Crystal	Space group	Case	Functional	Remark	Result	measured
Sr2CaSbBr2Cl	P4/mmm	-	r2SCAN+D4	-	static dielectric constant ε0 13	-
LaPtGaN	P4/nmm	-	PET-OMAD-S (machine-learned potential)	-	bulk modulus K 137 GPa	-
WPtMo2S8	P-6m2	-	rVV10	-	bulk modulus K 52 GPa	-
TiVCo2Sb2	P-4m2	-	r²SCAN	-	density of states within about 0.2 eV of the Fermi energy 0.419 states/eV per atom; near-EF spin polarization 98.73 %; maximum spin magnetic moment on a single atom 1.609 μ_B	-
In3P2As	Imm2	-	GFN1-xTB (tight binding)	-	Voigt–Reuss–Hill shear modulus 21.26 GPa; Young's modulus E in the Hill approximation 57.27 GPa; Poisson's ratio (Hill) 0.347; Vickers hardness predicted by an empirical model 3.210 GPa; longitudinal acoustic velocity (polycrystalline average) 4.288 km/s; polycrystalline shear wave velocity 2.076 km/s	-
Al4SnAs2Se	I-42m	-	HSE	-	density 3.805 g/cc; mean nearest-neighbour distance 2.507 Å; a 5.819 Å; unit-cell parameter c 11.74 Å; average distance between Al and its 4 nearest neighbours 2.528 Å	-
FeSi-type RuGe	-	+2% uniaxial strain along [111]	GW (G0W0 from HSE06)	doubtful	calculated VBM–CBM gap 0.5 eV	unstrained RuGe (B20 cubic, P213): band gap 0.15 eV (ceramic, electrical resistivity)
AlGeTe2	R-3m	-	SCAN	-	V/N 25 Å3/atom	-
vanadium aluminium carbide MAX phase	P63/mmc	-	PBEsol+DMFT	-	largest screened d-shell local moment in the paramagnetic phase 0.155 μ_B; maximum equal-time d-shell moment 1.791 μ_B; effective mass enhancement 1.216	-
AgIn3As2Se2	P-4m2	-	HSE	-	V/N 28 Å3/atom	-
RbPS3	Immm	-	GGA-PBEsol	-	heat of formation -0.7 eV/atom	-
SrAgZn2Si2	P-3m1	-	GGA-PBEsol	doubtful: the cell is unstable against strain in DFT	c11 139.9 GPa; c12 73.27 GPa; c13 39.27 GPa; c33 78.78 GPa; c44 2.34 GPa	-